Simulation summary

| crystal | symmetry | system | expt. | functional | remark | result |
|---|---|---|---|---|---|---|
| BaTi2InO6 | Cm | on the lattice of BaTi2AlO6 | - | r²SCAN | - | mean nearest-neighbor separation 1.955 Å; average of the 6 shortest interatomic distances from the In site 2.095 Å |
| Ca2Cd3Cu2 | C2/m | +1.6% biaxial strain in the (001) plane, other dimensions held | - | GGA-PBEsol | - | electronic DOS in a window of about ±0.2 eV centered on the Fermi energy 0.468 states/eV per atom; strain energy per atom 3.651 meV/atom; direction-averaged in-plane stress σ_ip (positive for tension) 1.761 GPa |
| ZnSnAsP | No. 24 | +1.2% strain applied along the [100] axis | - | M06-SX | - | calculated bandgap 1.3 eV |
| HfMn2P2 | No. 139 | - | - | r²SCAN | - | c33 358.1 GPa; c44 118.8 GPa; ν (Hill average) 0.285; aggregate compressional wave velocity V_P 6.374 km/s; transverse elastic wave velocity in the polycrystal 3.493 km/s; θ_D from elastic constants 494.5 K |
| Li2SnGeSe4 | Cm | - | - | HSE | - | CBM effective mass 0.32 m_e |
| CaRuC | P4/nmm | at 6 GPa | - | r²SCAN | - | average volume per atom 17 Å3/atom |
| ZrTiCu | Cmmm | - | - | PET-OMat-S (machine-learned potential) | - | average volume per atom 17 Å3/atom |
| CuAgSiSSe2 | P21 | - | - | SOGGA11-X | - | calculated direct gap E_g,dir 4.213 eV; median ħω of optical transitions 8.235 eV |
| C2H10N2OTe3W | P21/c | - | - | rVV10 | without LO-TO splitting | highest Γ-point phonon frequency 3144 cm⁻¹ |
| LaPd2Al2 | No. 129 | (001) biaxial strain, ε = +1.5% | - | HSE | - | average volume per atom 20 Å3/atom |
| Zr6AlCrO2 | No. 38 | under an applied pressure of 8 GPa | - | SCAN+rVV10 | - | calculated bandgap 0.0 eV |
| InGaS3 | Cmc21 | +1.2% biaxial strain in the (010) plane | - | rev-vdW-DF2 | - | average volume per atom 23 Å3/atom |
| Sr3AsClBr2 | No. 123 | - | - | LC-ωPBE | - | calculated direct gap E_g,dir 7.100 eV |
| Ba3Sn2Ge2 | No. 71 | - | - | PET-OMat-S (machine-learned potential) | without LO-TO splitting | highest Γ-point phonon frequency 167 cm⁻¹ |
| CsKCa2Sb2 | No. 99 | - | - | GGA-PBEsol | without LO-TO splitting | highest Γ-point phonon frequency 196 cm⁻¹ |
| D03 Fe3Ge | - | +1% strain applied along the [111] axis | unstrained Fe3Ge (Fm-3m): saturation moment per atom = 1.323 μB (saturation magnetisation) | MS2 | - | net spin moment 1.5 Bohr magnetons per atom |